First-principles data

At the PW91 level, ordered Ba$_{0.75}$Sr$_{0.25}$Si$_2$ (R32) (remark: doubtful: it includes the strain energy of another functional's geometry) shows a formation energy from the elements of -0.35 eV atom⁻¹.

At the HSE06@PBE level, SnGe$_2$SiO$_8$ (P2/m) shows a calculated smallest direct gap of 3.594 eV.

According to PBEsol, HfZr$_2$TiO$_8$ (P$\bar{4}$m2) (P = 4 GPa) has an a of 3.510 Å, a cell parameter along the c axis of 10.19 Å, a ρ of 7.102 g cm⁻³, an average nearest-neighbour interatomic distance of 2.024 Å, a shortest center-to-vertex distance in the Hf coordination polyhedron of 2.042 Å and a maximum first-shell bond length around hafnium of 2.042 Å.

According to PBE0, ZnTlScO4 (R3m) has a calculated band gap of 2.84 eV.

At the PBE+D3(BJ) level, Zn$_3$Pb$_5$O$_8$ (P4mm) shows a formation energy from the elements of -1.08 eV atom⁻¹.

According to PET-MAD-S 1.6 (machine-learned potential), Y$_2$Sc$_2$InN$_5$ (I4/mmm) has a formation energy from the elements of -1.63 eV atom⁻¹.

According to PBE, PdPtI$_4$ (Pc) has a calculated band gap of 0.69 eV.

At the PBE+U level, NaLuMn2O6 (Pmn21) shows a maximum site-projected spin moment of 3.150 Bohr magnetons.

At the PBE level, BaTiO3 (I4/m) (-2% biaxial strain in the (001) plane) shows a volume per atom of 15.3 Å3/atom. Experimentally, unstrained BaTiO3 (R3m) has a volume of 12.83 Å³/atom (diffraction).

According to r2SCAN, NiPt (R$\bar{3}$m) has a density of states N(E) averaged over approximately E$_F$ ± 0.2 eV of 0.681 states/eV per atom, a mean Fermi velocity ⟨v$_F$⟩ of 5.222 10⁵ m/s, a spin polarisation near the Fermi level of -49.41 % and a maximum site-projected spin moment of 0.984 Bohr magnetons. Experimentally, Ni0.5Pt0.5 (alloy, Fm-3m) has an ordered moment of 0.28 μB (for Ni, magnetic diffuse neutron scattering).

According to PBE, wurtzite gallium(III) antimonide (P6$_3$mc) has a volume per atom of 30.0 Å3/atom.

At the PBEsol level, NaCrTeS$_4$ (P2/m) (remark: doubtful: it includes the strain energy of another functional's geometry) shows a formation energy from the elements of -0.50 eV atom⁻¹.

According to EAM (force field), CoAg3Cu2 (P4mm) (at 1.5 GPa) has a volume per atom of 14.4 Å3/atom.

At the PBE level, AgCdInSb$_2$ (Cmc2$_1$) shows a volume per atom of 26.3 Å3/atom.

At the r2SCAN level, MgZn2Se3 (Imm2) shows a conduction-band effective mass of 0.16 m0.

At the PBE level, InGaSbN$_3$ (I4mm) shows a density of states N(E) averaged over approximately E$_F$ ± 0.2 eV of 0.233 states/eV per atom.